## ZrRhP [F-43m]
r2SCAN results
formation energy: -1.2 eV atom⁻¹

## Pt$_{2}$Ti$_{2}$S$_{7}$Te [Cm]
PBEsol results
formation energy: -0.8 eV atom⁻¹

## InAgSr [Imm2]
SCAN results
remark: doubtful: it includes the strain energy of another functional's geometry
formation energy: -0.5 eV atom⁻¹

## PtCsRbF$_{6}$ [P312]
SOGGA results
formation energy: -2.1 eV atom⁻¹

## InPt$_{2}$Hf [P4/mmm]
PBEsol results
formation energy: -0.8 eV atom⁻¹

## PbMn$_{4}$Ca$_{2}$Ge$_{3}$ [Amm2]
r2SCAN results
remark: doubtful
formation energy: -0.4 eV atom⁻¹

## Ga$_{2}$Sr$_{3}$As$_{4}$ [C2/c]
r2SCAN results
formation energy: -1.1 eV atom⁻¹

## PbHg2S3 [Cc]
HSE06 results
remark: doubtful: it relaxed to a cell whose proportions differ from the given one's by over 8%
formation energy: -0.3 eV atom⁻¹

## MgSnSe2 [R-3m]
PBEsol results
formation energy: -0.8 eV atom⁻¹

## VNb$_{4}$C$_{2}$N$_{3}$ [P$\bar{6}$m2]
PBEsol results
formation energy: -0.9 eV atom⁻¹

## NaAgCdPbO4 [I-4]
RPA@r2SCAN results
formation energy: -0.9 eV atom⁻¹

## Al$_{2}$LiLu$_{3}$ [P4/mmm]
r2SCAN results
formation energy: -0.3 eV atom⁻¹

## VTaN$_{2}$ [Pmma]
PBEsol results
formation energy: -1.1 eV atom⁻¹

## Zr$_{2}$VS$_{3}$Se$_{3}$ [P3m1]
r2SCAN+rVV10 results
formation energy: -1.4 eV atom⁻¹

## CaLiBr$_{3}$ [R3c]
HSE06 results
formation energy: -2.0 eV atom⁻¹

## NaCsS$_{2}$ [Imm2]
LDA results
formation energy: -0.9 eV atom⁻¹

## LGSe (LiGaSe$_{2}$) [I$\bar{4}$2d]
rev-vdW-DF2 results
formation energy: -0.9 eV atom⁻¹

## GaRhIrSc [F$\bar{4}$3m]
r2SCAN results
formation energy: -1.0 eV atom⁻¹

## GaCuSr [P4/nmm]
HSE06 results
formation energy: -0.3 eV atom⁻¹

## B$_{2}$Ga$_{2}$Al$_{3}$P$_{7}$ [R3m]
r2SCAN results
formation energy: -0.4 eV atom⁻¹

## NiSrGe$_{2}$ [R$\bar{3}$m]
LDA results
remark: doubtful: it includes the strain energy of another functional's geometry
formation energy: -0.6 eV atom⁻¹

## Pb4Zn2S3Se3 [C2/m]
MACE-MPA-0 (machine-learned potential) results
formation energy: -0.5 eV atom⁻¹

## Mg$_{2}$Li$_{2}$RbCsO$_{4}$ [Cm]
r2SCAN results
formation energy: -2.1 eV atom⁻¹

## tetragonal silicon disulfide
HSE06 results
remark: doubtful: it includes the strain energy of another functional's geometry
formation energy: -0.7 eV atom⁻¹
experiment: SiS2 (Ibam): formation enthalpy -250 kJ/mol, or -0.88 eV/atom (298 K, thermochemical tables)